Calculations on Li2ZnGeS4 [I-42m, tetragonal] with r2SCAN+SOC yield a mean atomic volume of 19.7 Å3/atom. Experimentally, Li2ZnGeS4 (Pc) has a volume of 19.84 Å³/atom (296 K, diffraction). Calculations on In5AlAs6 [P3m1] with N12 yield a mean atomic volume of 27.1 Å3/atom.